Simulation summary

Crystal  Space group  System  experimental value  Functional  Remark  Result
CdHg4ZnSe3Te3  #8  -  -  SevenNet-l3i5 (machine-learned potential)  -  volume 32.5 Å³/atom
B3As2Sb (100)  #44  6.9-Å-thick slab  -  LDA  -  electron affinity 5.01 eV
tin carbide  #186  bismuth-for-tin substitution (site 2 of 2), 1/16 substitution  -  GGA-PBEsol  -  lattice constant a 3.576 Å; lattice constant c 11.69 Å; mean distance from the doped site to its 4 nearest neighbours 2.310 Å; change in volume per atom 1.718 %
LaNi2As2  Cmme  Cr substituting for Ni (4-fold site), 1 in 12  -  MACE-MPA-0 (machine-learned potential)  -  substitution energy 0.87 eV
GeBi2Te4  #160  -  GeBi2Te4 (hexagonal, R-3m): density 7.54 g/cm³ (experimental density)  rev-vdW-DF2  -  lattice constant a 4.353 Å; lattice constant c 41.68 Å; density 7.289 g/cm³; mean distance to the nearest neighbour 3.041 Å; mean spacing of the layers 13.89 Å
ordered Ga0.8Al0.2P0.8As0.2 (100)  #44  5.8-Å-thick slab  -  GGA-PBEsol  -  surface energy 0.91 J/m2
In2PO5  #2  -  volume 12.28 Å³/atom (diffraction)  GGA-PBEsol  -  volume 12.5 Å³/atom
B20 cobalt monosilicide (001)  -  6.6-Å-thick slab  -  r²SCAN  doubtful: it includes the strain energy of another functional's geometry  surface energy 2.10 J/m2
1T-SnSSe  -  freestanding sheet, N = 5 layers  SnSSe (alloy, P-3m1): band gap 1.59 eV (nanostructure, diffuse reflectance)  HSEsol  -  computed band gap 0.91 eV
beta-beryllium oxide  -  -  BeO (wurtzite, P63mc): band gap 10.6 eV  HSE06@PBE  -  computed widest gap near the Fermi level 9.059 eV; computed gap between filled and empty levels 9.059 eV
Zn4SnSiO8  I-4  neutral Cu interstitial, 28-atom cell, from the pure elements  -  GGA-PBEsol  -  defect formation energy 2.49 eV
rock-salt ZrN  Fm-3m  (001) surface, 18.2 Å film  -  GGA-PBEsol  -  density of states within about 0.2 eV of the Fermi level 0.315 states/eV per atom
MgHf2O5 (001)  #63  15.7-Å-thick slab  -  GGA-PBE  -  computed band gap 3.61 eV
Sn3ZnO4  #107  freestanding sheet, N = 2 layers  -  PBE+D3(BJ)  -  cleavage energy 0.49 J/m2
SnGe7  Amm2  Tl substituting for Sn, 1 in 4  -  MACE-MPA-0 (machine-learned potential)  -  substitution energy 0.90 eV
RbK5Cl6 (010)  #12  13.4-Å-thick slab  -  GGA-PBEsol  -  mean distance to the nearest neighbour 3.068 Å; distance between the film's outermost nuclei 11.14 Å; shortest distance between two atoms 3.038 Å
molybdenite (molybdenum disulfide)  #194  neutral sulfur vacancy, supercell of 24 atoms, under sulfur-rich conditions  -  LDA  doubtful: it includes the strain energy of another functional's geometry  defect formation energy 3.49 eV
TaS2  R-3m  -  TaS2 (P63/mmc): formation enthalpy -354 kJ/mol, or -1.223 eV/atom (powder, Kubaschewski's thermochemical tables)  rev-vdW-DF2  -  energy of formation -1.28 eV/atom
ordered Sc0.25In0.25Al0.5N  #160  carbon-for-nitrogen substitution (next to 3 Al and 3 In), 1/16 substitution  -  GGA-PBE  -  lattice constant a 3.087 Å; lattice constant c 30.43 Å; mean distance from the doped site to its 6 nearest neighbours 2.217 Å; change in volume per atom 0.837 %
In3PAs2 (010)  #44  12.7-Å-thick slab  -  LDA  -  mean distance to the nearest neighbour 2.542 Å; distance between the film's outermost nuclei 11.05 Å; shortest distance between two atoms 2.496 Å
LiZn3  #194  -  -  GGA-PBE  -  lattice constant a 5.524 Å; lattice constant c 4.382 Å; density 5.825 g/cm³; mean distance to the nearest neighbour 2.704 Å; shortest distance between two atoms 2.704 Å
Co3Ni  #123  -  -  GGA-PBEsol  without LO-TO splitting  top optical phonon 260 cm-1
ordered Sc0.6Al0.4N (100)  #12  17.6-Å-thick slab  -  GGA-PBEsol  -  mean distance to the nearest neighbour 2.049 Å; distance between the film's outermost nuclei 16.45 Å; shortest distance between two atoms 1.857 Å
NbWSe2Te2  #156  neutral tellurium-on-niobium antisite defect, supercell of 24 atoms  -  rev-vdW-DF2  -  density of states within about 0.4 eV of the Fermi level 0.314 states/eV per atom